Calculated properties

tetragonal ordered KTa₀.₅Nb₀.₅S₃ (No. 123) by PBE -> mean atomic volume 23 Å3/atom
rhombohedral PdRu (No. 166) by SevenNet-0 (machine-learned potential) -> mean atomic volume 15 Å3/atom
Ti2Pd2AlP (R3m) by r2SCAN -> m_e* 1.85 mₑ
monoclinic Ni₃PdGe₄ (No. 6) by PBEsol -> d_min(Ni–first shell) 2.298 Å, largest Ni–ligand distance in the first coordination shell 2.839 Å
monoclinic RhRu₅ (No. 12), (001) in-plane biaxial strain of +2.4%, no out-of-plane cell relaxation by PET-OMat-S (machine-learned potential) -> E(ε) − E(0) 32.83 meV per atom, mean in-plane stress σ_∥ (positive = tensile) 14.85 GPa
tetragonal Sn₂BePb₂Te₅ (No. 99) by PET-MAD-S 1.6 (machine-learned potential) -> E_f 0.0 eV per atom
calomel (mercurous chloride), under biaxial strain of +2% in the (100) plane by r2SCAN+D3(BJ) -> cell length c 11.27 Å, D_calc 7.168 g/cm^3, largest Hg–ligand distance in the first coordination shell 2.583 Å, ε_⊥ (normal to the (100) plane) -3.552 %; vs lab value: unstrained HgCl (calomel, tetragonal, I4/mmm): a = 4.478, c = 10.91 Å; unstrained HgCl (tetragonal, I4/mmm): density 7.15 g/cm³ (293 K)
Ti2NbVSi4 (Pmm2) by revPBE -> electronic DOS in a window of about ±0.2 eV centered on the Fermi energy 0.623 states/eV per atom
monoclinic MoTaS₄ (No. 12), +3% axial strain along [010] at fixed cross-section by PBE+D3(BJ) (remark: doubtful) -> electronic DOS in a window of about ±0.4 eV centered on the Fermi energy 0.423 states/eV per atom
hexagonal Pt₂Si₃ (No. 194), under biaxial strain of -0.8% in the (0001) plane by PBE -> cell parameter a 3.907 Å, cell length c 12.15 Å, D_calc 9.811 g/cm^3, nearest-neighbor distance averaged over all atoms 2.467 Å, d_min(Si–first shell) 2.424 Å, largest Si–ligand distance in the first coordination shell 2.637 Å; vs lab value: Pt2Si3 (P63/mmc): a = 3.841, c = 11.924 Å (film, X-ray diffraction)
fluorite-type cobalt disilicide, under biaxial strain of -2% in the (001) plane by PBEsol (remark: without LO-TO splitting) -> highest-frequency Γ mode without LO–TO splitting 367 cm-1
w-boron nitride (No. 186), -1.5% uniaxial strain parallel to [0001] by PBEsol+D3(BJ) -> hole eff. mass (directional harmonic avg.) 0.705 mₑ, E(ε) − E(0) 4.730 meV per atom, longitudinal stress in uniaxial tension (+) or compression (−) -16.82 GPa
cubic LuS (lutetium monosulfide) (No. 225), in the unit cell of YS by SevenNet-l3i5 (machine-learned potential) -> B_0 68 GPa
monoclinic ordered MoS₀.₂₅Se₁.₇₅ (No. 8), +1.6% uniaxial strain parallel to [010] by GFN1-xTB (tight binding) (remark: doubtful: it relaxed to a cell whose proportions differ from the given one's by over 8%) -> m_e* 0.99 mₑ
hexagonal InAu₂ (No. 194) by r2SCAN -> mean atomic volume 19 Å3/atom
orthorhombic Zr₂ScKO₆ (No. 38) by r2SCAN -> D_calc 4.263 g/cm^3, nearest-neighbor distance averaged over all atoms 2.095 Å, cell parameter a 8.225 Å, lattice parameter b 5.716 Å, cell length c 6.007 Å, average Zr-site bond length (4 nearest neighbors) 2.044 Å
Mn2ReCSn (P4/mmm), +1% biaxial strain in the (001) plane by PBE -> electronic DOS in a window of about ±0.2 eV centered on the Fermi energy 0.615 states/eV per atom, spin polarization ratio near the Fermi energy -20.91 %, maximum site-projected spin moment 1.396 Bohr magnetons
hexagonal AlInGe (No. 194), at a pressure of 4 GPa by PBEsol -> relative volume change -12.59 %
hexagonal CuAl (No. 187), +2% axial strain along [11̄00] at fixed cross-section by PBEsol -> electronic DOS in a window of about ±0.2 eV centered on the Fermi energy 0.253 states/eV per atom, average v_F 8.269 10⁵ m/s, E(ε) − E(0) 2.224 meV per atom
rhombohedral HfTi₂SrO₆ (No. 155) by PBE -> mean atomic volume 12 Å3/atom
monoclinic ordered Ta₀.₅Nb₀.₅VO₅ (No. 6), -2% uniaxial strain parallel to [010] by PBE -> hole eff. mass (directional harmonic avg.) 2.979 mₑ, E(ε) − E(0) 3.413 meV per atom, longitudinal stress in uniaxial tension (+) or compression (−) -3.979 GPa
orthorhombic SnCoTm (No. 62) by PBE -> mean atomic volume 20 Å3/atom
tetragonal Al₈Ni₄Co₃Rh (No. 123), +1.2% uniaxial strain parallel to [001] by LDA -> mean atomic volume 11 Å3/atom
tetragonal GeSb₂Se₂Te₂ (No. 119) by PBE+SOC (remark: doubtful: it includes the strain energy of another functional's geometry) -> E_f 0.0 eV per atom
LaLuAl2O6 (R32), +1% biaxial strain in the (0001) plane by PBE -> calculated lowest direct band-gap energy E_dir 4.900 eV
Al2AsSb (P3m1) by LDA -> mean atomic volume 25 Å3/atom
orthorhombic NiReP (No. 62) by PBE -> E_f -0.3 eV per atom
trigonal La₂Au₂GePb (No. 156) by PET-MAD-S 1.6 (machine-learned potential) -> lowest zone-center optical phonon frequency (negative if imaginary) 41.18 cm-1
orthorhombic CoIrRuW (No. 47), in the unit cell of NbRuIrCo by PBEsol -> nearest-neighbor distance averaged over all atoms 2.660 Å, average W-site bond length (12 nearest neighbors) 2.676 Å
gamma-GaSe (R3m), +2% biaxial strain in the (0001) plane by PET-OMAD-S+D3(BJ) (machine-learned potential) -> mean atomic volume 23 Å3/atom; vs lab value: unstrained GaSe (P63/mmc): volume 24.24 Å³/atom (diffraction)
SrCu2PbSe4 (Ama2) by PBEsol -> E_f -0.6 eV per atom
cubic Sn₂Na (No. 227) by SevenNet-0 (machine-learned potential) -> mean atomic volume 31 Å3/atom; vs lab value: Sn2Na (C2/m): volume 28.91 Å³/atom (150 K, diffraction)